Task: estimate the DFT-PBEsol result for the (1 0 1) face of Ru4RhAl5 (P4/m, tetragonal) (film thickness 10.8 Å).
Answer: calculated bandgap energy 0.00 eV

Q: What does DFT-HSE06 give for Sc4IrNi2 (R-3m, rhombohedral)?
A: The calculated bandgap energy is 0.00 eV.

Task: estimate the DFT-HSE06 result for the (10-10) face of NaTl2CrCl6 (P-3m1, trigonal) (film thickness 11.9 Å).
Answer: calculated bandgap energy 3.92 eV

Task: estimate the DFT-r2SCAN result for Ba2SrNBi (P4/mmm, tetragonal).
Answer: calculated bandgap energy 0.00 eV

Task: estimate the DFT-HSE06 result for the (0 1 0) face of NiV2O6 (Amm2, orthorhombic) (film thickness 10.7 Å).
Answer: calculated bandgap energy 2.72 eV

Task: estimate the r²SCAN+D3(BJ)-ATM result for the (010) surface of VWAsP (Pmn21) (17.1 Å film).
Answer: calculated bandgap energy 0.00 eV

Q: What does DFT-HSE06 give for beta-TeO3?
A: The calculated bandgap energy is 2.92 eV.
In the lab, it shows a band gap of 3.25 eV (VF3-type rhombohedral (phase I, beta-TeO3), powder).

Task: estimate the DFT-HSE06 result for the (001) surface of TaW5Mo6 (Immm) (6.7 Å film).
Answer: calculated bandgap energy 0.00 eV

Q: What does DFT-HSE06 give for Li2NiCu9 (P-3m1, trigonal)?
A: The calculated bandgap energy is 0.00 eV.

Task: estimate the DFT-PBEsol result for the (0 1 0) face of NiCo2Se4 (C2/m, monoclinic) (film thickness 7.1 Å).
Answer: calculated bandgap energy 0.00 eV

Q: What does TM give for Co2AgCu (R3m)?
A: The calculated bandgap energy is 0.00 eV.

Task: estimate the DFT-r2SCAN result for Zr6Ga2P (P-62m, hexagonal).
Answer: calculated bandgap energy 0.00 eV

Task: estimate the DFT-PBEsol result for Y3In2N5 (Immm).
Answer: calculated bandgap energy 0.89 eV

Task: estimate the DFT-HSE06 result for SrCO3 (P21/m, monoclinic).
Answer: calculated bandgap energy 6.50 eV

Task: estimate the PBEsol+D3(BJ) result for the (1 0 0) face of BaH2TeO2F4 (Pmn21, orthorhombic) (film thickness 16.4 Å).
Answer: calculated bandgap energy 4.84 eV
Experimentally, bulk BaH2TeO2F4 (Pmn21) has an optical gap of 5.9 eV.

Q: What does DFT-PBEsol give for the (1 0 0) face of ScNbO4 (C2/m, monoclinic) (film thickness 12.3 Å)?
A: The calculated bandgap energy is 3.03 eV.
When ScNbO4 (P2/c) is measured, the optical gap is 4.8 eV (from a fit with excitons, not a Tauc plot, at room temperature, by diffuse reflectance, on a powder).

Q: What does DFT-HSE06 give for the (11-20) face of BaSr2Mg2In2 (R-3m, rhombohedral) (film thickness 7.8 Å)?
A: The calculated bandgap energy is 0.00 eV.

Task: estimate the HSE12 result for the (1 0 0) face of Ga4NAs2Sb (I-42m, tetragonal) (film thickness 13.8 Å).
Answer: calculated bandgap energy 0.00 eV

Q: What does HSE03 give for the (0 0 1) face of V3Ru (Cmcm, orthorhombic) (film thickness 8.4 Å)?
A: The calculated bandgap energy is 0.00 eV.

Task: estimate the DFT-HSE06 result for the (0 1 0) face of Fr2Tl3I5 (C2/m, monoclinic) (film thickness 7.6 Å).
Answer: calculated bandgap energy 3.32 eV

Q: What does rMS-RPBEl give for the (1 0 0) face of Mo2RuNi (I4/mmm, tetragonal) (film thickness 5.7 Å)?
A: The calculated bandgap energy is 0.00 eV.

Task: estimate the DFT (LDA) result for La2AgP2O (C2/m, monoclinic).
Answer: calculated bandgap energy 0.00 eV

Task: estimate the r²SCAN+D3(BJ) result for the (100) surface of In2AlNAs2 (I-4m2) (7.9 Å film) (remark: doubtful: the gap is so narrow that the bands may be crossed or inverted).
Answer: calculated bandgap energy 0.12 eV

Task: estimate the HSE12s+SOC result for the (0 1 0) face of NbWMo4 (Cmm2, orthorhombic) (film thickness 8.9 Å).
Answer: calculated bandgap energy 0.00 eV

Q: What does DFT-HSE06 give for the (0 0 1) face of LiBa2AlS4 (P21/m, monoclinic) (film thickness 15.6 Å)?
A: The calculated bandgap energy is 3.44 eV.

Task: estimate the DFT-HSE06 result for the (110) surface of Fr3FeF6 (Fm-3m) (10.1 Å film).
Answer: calculated bandgap energy 4.92 eV

Task: estimate the DFT-HSE06 result for a (001) film of Sc6Ag5Sn (about 7 Å thick ({110} on the underlying cubic axes), with Cd for the outermost Ag).
Answer: calculated bandgap energy 0.00 eV

Q: What does DFT-HSE06 give for the (1 0 0) face of HfZr2CN2 (I4/mmm, tetragonal) (film thickness 9.7 Å)?
A: The calculated bandgap energy is 0.00 eV.

Task: estimate the HSE12s result for a (100)-oriented film of Ti2In5 (roughly 10 Å in thickness, outermost In sites occupied by Ga).
Answer: calculated bandgap energy 0.00 eV

Task: estimate the DFT-HSE06 result for In3Al2As3Sb2 (Imm2).
Answer: calculated bandgap energy 0.84 eV

Q: What does DFT (LDA) give for an isolated sheet of Ac2SiBr2 (P-3m1, trigonal) (1L)?
A: The calculated bandgap energy is 0.40 eV.

Task: estimate the optB86b-vdW result for RuIrO4 (I41md, tetragonal).
Answer: calculated bandgap energy 0.00 eV